Calculations on orthorhombic Y<sub>5</sub>Ge<sub>4</sub> [Cmce, orthorhombic] with DFT (r2SCAN) yield a bulk modulus B<sub>0</sub> of 75 GPa.
With r2SCAN, for the best-conducting or the mean polarisation, we obtain for Ni2InO4 [Fd-3m] an energy of the lowest-lying plasmon mode for the most conducting or the mean polarization of 1.14 eV.
With the Boltzmann equation for a metal (on r2SCAN's electron-phonon coupling, with PBEsol's spin-orbit correction), we obtain for rhombohedral Ge<sub>5</sub>Te<sub>6</sub> [R-3m, rhombohedral] a conduction-electron mean free path at 300 K calculated with r2SCAN plus any correction for spin-orbit interaction of 2.4 nm, a r2SCAN electron-phonon resistivity at 300 K, SOC-corrected where applicable of 133.13 micro-ohm cm, a 300 K resistivity of 8-nm-wide square nanowires from r2SCAN, corrected for spin-orbit interaction where applicable of 135.6 micro-ohm cm, an electron Drude lifetime τ<sub>D</sub> at T = 300 K from r2SCAN, with spin–orbit correction if any of 4.7 fs, a ratio of the resistivity along the least conductive direction to that along the most conductive of 1.93 and an electrical resistivity due to phonon scattering at 300 K along the least resistive direction of 111.77 micro-ohm cm.
With r2SCAN+rVV10, we obtain for orthorhombic La<sub>3</sub>ZnO [Imma, orthorhombic] a theoretical band gap of 0.00 eV.
Calculations on columbite-type magnesium niobate (compare: mixture) with RPBE against the same mixture relaxed again yield a RPBE energy relative to the mixture of competing phases of -49 meV/atom.
With r2SCAN, harmonic, we obtain for tetragonal AgHg<sub>2</sub>GaS<sub>4</sub> [I-42m, tetragonal] a lowest Γ-point optical phonon frequency (r2SCAN, negative if imaginary) of 24 cm⁻¹, an ω<sub>max</sub>(Γ) (r2SCAN, no LO-TO splitting) of 332 cm⁻¹, a lowest phonon frequency at cell-doubling wave vectors from r2SCAN (negative values denote imaginary modes) of 15 cm⁻¹, a wavenumber of the largest imaginary mode at the r²SCAN level (written as negative, 0 if absent) of 0 cm⁻¹, a highest frequency in the r²SCAN phonon dispersion of 350 cm⁻¹ and a mode-averaged phonon frequency ω<sub>avg</sub> from the r2SCAN meta-GGA of 169 cm⁻¹.
Calculations on the (001) surface of Ti3Bi [Cmcm] with DFT (r2SCAN) yield a workfunction of 3.89 eV.
With DFT (r2SCAN), we obtain for orthorhombic ScGe<sub>2</sub> (scandium digermanide) [Cmcm, orthorhombic] a blueshift of the highest-frequency Raman-active mode under 1% linear compression of 11.9 cm⁻¹.
Calculations on trigonal Tl<sub>2</sub>MoF<sub>6</sub> [P-3m1, trigonal] with r2SCAN+U (remark: the magnetic order is undecided) yield a maximum on-site magnetic moment of 1.12 μ_B, a J<sub>s</sub> of 0.16 T and an energetic preference for ferromagnetism over the lowest-lying alternative ordering of 0.0 meV per magnetic atom.
With r2SCAN+rVV10, we obtain for TaCr2 [Fd-3m] a bulk modulus B<sub>0</sub> of 265 GPa.
With DFT (r2SCAN), we obtain for the cubic Sc<sub>3</sub>TlB (210) surface [Pm-3m, cubic] a surface formation energy of 1.56 J m⁻².
With r2SCAN+U+rVV10, we obtain for FeTiSbO6 [P42nm] an E<sub>f</sub> of -2.23 eV/atom.
Calculations on delafossite AgScO2 [R-3m] with Boltzmann equation in r2SCAN yield a Wigner coherence term as a fraction of the total lattice thermal conductivity at 300 K (r2SCAN, Boltzmann transport) of 0.75 %, a κ<sub>ph</sub> anisotropy ratio (max/min, 300 K, r2SCAN-BTE) of 1.38, a smallest principal value of the lattice thermal conductivity tensor at 300 K from the Boltzmann transport equation with r²SCAN of 21.28 W/mK, a mean phonon Γ/ω (r2SCAN, 300 K) of 3.3 % and an orientation-averaged phonon thermal conductivity at 300 K from r²SCAN Boltzmann transport calculations of 23.95 W/mK.
With hybrid DFT (HSE06), we obtain for CuScSnS3 [Pnma] a mean atomic volume of 19.7 Å3/atom.
Calculations on rhombohedral CdIn<sub>4</sub>Sb<sub>4</sub>S [R3m, rhombohedral] with Boltzmann equation in r2SCAN+rVV10 (remark: without scattering by electrons) yield a κ<sub>ph</sub> anisotropy ratio (max/min, 300 K, r2SCAN-BTE) of 1.13, a smallest principal value of the lattice thermal conductivity tensor at 300 K from the Boltzmann transport equation with r²SCAN of 4.87 W/mK and a direction-averaged lattice thermal conductivity κ<sub>L</sub> at 300 K from dispersion-corrected r2SCAN of 5.28 W/mK.
With DFT (r2SCAN), we obtain for α-sodium manganese dioxide [C2/m, monoclinic] a net magnetization of 0.00 μB/atom.
Calculations on tetragonal Ir<sub>5</sub>In<sub>2</sub>Sn<sub>5</sub> [I4mm, tetragonal] with DFT (r2SCAN) yield an E<sub>f</sub> of -0.26 eV/atom.
Calculations on orthorhombic Na<sub>2</sub>ZnGeO<sub>4</sub> [Pmn2<sub>1</sub>, orthorhombic] with DFT (r2SCAN) yield a mean atomic volume of 13.2 Å3/atom. Experimentally, Na2ZnGeO4 (Pc) has a volume of 13.26 Å³/atom (diffraction).
Calculations on tetragonal Sc<sub>5</sub>SiTe<sub>4</sub> [I4/m, tetragonal] with Meep, on r2SCAN+rVV10 yield a wire grid polarizer contrast ratio at 365 nm of 21.9 dB and a WGP transmittance at 365 nm of 68 %.
Calculations on the (010) surface of CaTi2SnO6 [Pmn21] with DFT (r2SCAN) yield a surface formation energy of 0.80 J m⁻².
Calculations on Ni3ZnB2 [C2/m, No. 12] (gap: HSE06) with r2SCAN, with independent particles yield a thickness for OD 3 at 193 nm of 52 nm, an index of refraction of the film at 193 nm of 1.72 and an Im(ñ) of the film at 193 nm of 2.06.
Calculations on the chalcopyrite cadmium germanium phosphide (211) surface with r2SCAN+rVV10 yield a surface formation energy of 0.95 J m⁻².
Calculations on orthorhombic Pd<sub>13</sub>Zn<sub>3</sub> [Amm2, orthorhombic] with DFT (r2SCAN) yield a theoretical band gap of 0.00 eV.
Calculations on tetragonal Sr<sub>3</sub>Hg<sub>2</sub> [P4/mbm, tetragonal] with DFT (PBEsol) yield an E<sub>f</sub> of -0.47 eV/atom.
Calculations on tetragonal ZrIn<sub>3</sub> [I4/mmm, tetragonal] with DFT (r2SCAN) yield a crystal density of 8.08 g/cm3, a formation energy ΔE<sub>cp</sub> relative to the most competing phases of -8 meV/atom, a cohesive energy per atom of 3.55 eV/atom and a D(E<sub>F</sub>) of 0.32 per eV per atom.
Calculations on Sc2V3O8 [C2/m] with DFT (r2SCAN) yield an E<sub>f</sub> of -3.14 eV/atom.
Calculations on rhombohedral Ta<sub>2</sub>W<sub>5</sub> [R-3m, rhombohedral] with DFT (r2SCAN) yield a mean atomic volume of 16.4 Å3/atom.
Calculations on monoclinic MnFe<sub>2</sub>Ga<sub>3</sub> [C2/m, monoclinic] with DFT (r2SCAN) yield a maximum on-site magnetic moment of 3.30 μ_B, a J<sub>s</sub> of 0.00 T, a magnitude of the spin polarisation of the Fermi-level density of states of 0.00 % and an energetic preference for ferromagnetism over the lowest-lying alternative ordering of -77 meV per magnetic atom.
Calculations on arsenopyrite-type RuSbTe with r2SCAN+rVV10 yield a mean atomic volume of 22.1 Å3/atom.
Calculations on monoclinic Bi<sub>3</sub>PS<sub>2</sub> [C2/c, monoclinic] with r2SCAN+rVV10, from the optical spectrum yield a ħω_p (Drude) of 5.08 eV.
Calculations on B2 TiTc with DFT (r2SCAN) yield an E<sub>f</sub> of -0.53 eV/atom.
With r2SCAN+rVV10, we obtain for orthorhombic LaAg<sub>2</sub>Sb<sub>2</sub> [Cmcm, orthorhombic] a mean atomic volume of 24.5 Å3/atom.